Compound; Symmetry; System; observed; Functional; Remark; Result
hexagonal Zr5Ge3; P6_3/mcm; tantalum substitutional on zirconium (TaZr) (15-fold site), 5% Ta doping; -; PBEsol; -; DOS near EF (about ±0.4 eV) 0.571 states/eV per atom
monoclinic SrCrF5; C2/c; neutral fluorine self-interstitial (F_{i}), 28-atom cell, chemical potentials of the pure elements; -; r²SCAN+rVV10; -; E_f -0.94 eV
orthorhombic TiMnSb; Pnma; -; -; PBEsol; -; "longitudinal wave velocity of the polycrystalline aggregate 5.060 km s⁻¹; aggregate shear-wave velocity VS 2.589 km s⁻¹; Debye temperature from elastic constants 338.8 K"
tetragonal NdCuGa3; I4mm; -; volume = 18.39 Å³/atom (293 K, diffraction); SevenNet-0 (machine-learned potential); -; V/N 19.0 Å3/atom
trigonal Ca6Cu2Au; P-31m; -; -; PET-MAD-S 1.6 (machine-learned potential); -; "Hill-averaged shear modulus GH 11.43 GPa; VRH Young's modulus 30.55 GPa; elastic stiffness coefficient c11 43.14 GPa; elastic stiffness coefficient c12 24.59 GPa; elastic stiffness coefficient c13 24.88 GPa; elastic stiffness coefficient c33 45.47 GPa"
monoclinic AgSn2InTe4; P2/m; neutral tin-on-tellurium antisite (SnTe) (next to 1 Ag, 2 In and 3 Sn), 32-atom supercell; -; PBEsol; -; DOS near EF (about ±0.4 eV) 0.375 states/eV per atom
La5Zn2Te; I4/mcm; neutral Zn-on-Te antisite, 32-atom cell; -; r2SCAN; -; DOS near EF (about ±0.4 eV) 1.030 states/eV per atom
LaIrRhSb2; P4/nmm; (100) surface, 9.1 Å film; -; SevenNet-l3i5 (machine-learned potential); -; surface energy per unit area 0.66 J/m²
monoclinic Y5HfN6(010) slab; C2/m; 15.2 Å thick; -; optB88-vdW; doubtful: it includes the strain energy of another functional's geometry; surface energy per unit area 2.31 J/m²
trigonal BaVAsO6; P312; neutral oxygen vacancy (Vac_{O}), 27-atom supercell; -; PBEsol; -; "cell spin magnetic moment 1.925 μB; largest atomic spin magnetic moment 0.496 μB"
orthorhombic BaCuMnSe3(110) slab; Cmcm; 11.4 Å thick; -; optB88-vdW; doubtful: it includes the strain energy of another functional's geometry; surface energy per unit area 0.56 J/m²
Hf3C2N; P-3m1; (10-10) surface, 11.2 Å film; -; r²SCAN+SOC; -; DOS near EF (about ±0.2 eV) 0.302 states/eV per atom
monoclinic ordered In0.6Al0.4P; Cm; tin substitutional on aluminum (SnAl) (site 1 of 2), substituted fraction x = 1/6; In0.6Al0.4P (alloy, P63mc): band gap = 2.23 eV (nanostructure, 300 K, photoluminescence); PBEsol; -; "computed widest band gap in the vicinity of the Fermi level 0.657 eV; computed HOMO-LUMO gap 0.000 eV"
tetragonal VCo3Ga2(110) slab; P4/mmm; 7.6 Å thick; -; AM05; -; DOS near EF (about ±0.2 eV) 1.035 states/eV per atom
Ag2ClBr; Fmm2; (100) surface, 11.2 Å film; -; HSE06; -; computed electronic band gap 3.02 eV
tetragonal Cs2PbCl2Br2; I4/mmm; -; -; DD-r²SCANH; -; computed electronic band gap 4.62 eV
trigonal SrMn2F6; P-31m; neutral fluorine self-interstitial (F_{i}), 27-atom supercell; -; PBEsol; -; "cell spin magnetic moment 29 μB; largest atomic spin magnetic moment 4.353 μB"
fcc copper; -; tin at a substitutional site (SnCu), substituted fraction x = 1/27; -; r2SCAN; -; DOS near EF (about ±0.4 eV) 0.302 states/eV per atom
tetragonal FeNiCu2; P4mm; -; -; PBEsol+DMFT; -; "largest screened d-shell local moment in the paramagnetic phase 2.220 μB; maximum equal-time d-shell moment 2.565 μB"
tetragonal V5Cr4Zn(101) slab; P4/mmm; 5.7 Å thick; -; HSE06; doubtful: it includes the strain energy of another functional's geometry; surface energy per unit area 3.05 J/m²
triclinic Ge23Se; P1; middle pair; -; GFN1-xTB (tight binding); -; "computed widest band gap in the vicinity of the Fermi level 0.275 eV; computed HOMO-LUMO gap 0.275 eV"
orthorhombic CaMn4Al8; Immm; neutral aluminum vacancy (VAl) (12-fold site), 26-atom supercell; -; PBEsol; doubtful: it relaxed to a cell whose proportions differ from the given one's by over 8%; "DOS near EF (about ±0.4 eV) 0.793 states/eV per atom; spin polarization ratio near the Fermi energy -2.21 %; cell spin magnetic moment 2.006 μB; largest atomic spin magnetic moment 1.584 μB"
orthorhombic HfTi5Ga6; Immm; neutral titanium vacancy (VTi) (site 1 of 3), 36-atom supercell; -; r2SCAN; -; DOS near EF (about ±0.4 eV) 0.663 states/eV per atom
monoclinic GeNO2; Pm; neutral germanium vacancy (VGe) (site 1 of 2), 32-atom supercell; -; LDA; -; "cell spin magnetic moment 4 μB; largest atomic spin magnetic moment 0.834 μB"